Calculations on rubidium tetrachloroaurate (RbAuCl4) in C2/c, No. 15 with HSE yield a lattice constant a of 12.66 Å, a lattice constant b of 6.011 Å and a lattice constant c of 10.31 Å. When it is measured, b = 5.902 Å (crystal structure determination, on the paper's own axes).
With GGA-PBEsol, we obtain for SrMg2F6 in P-31m, No. 162 a lattice constant a of 5.248 Å, a lattice constant c of 5.155 Å, a density of 3.379 g/cm³, a mean distance to the nearest neighbour of 2.042 Å and a shortest distance between two atoms of 1.993 Å.
Calculations on Pb2Sn4S3Se3 in P3m1, No. 156 with r²SCAN yield a lattice constant a of 4.213 Å and a lattice constant c of 20.66 Å.
Calculations on Ni12CrGe5 in P-62m, No. 189 (far pair) with r²SCAN yield a lattice constant a of 6.926 Å, a lattice constant c of 10.01 Å and a shortest distance between the two Cr atoms of 5.003 Å.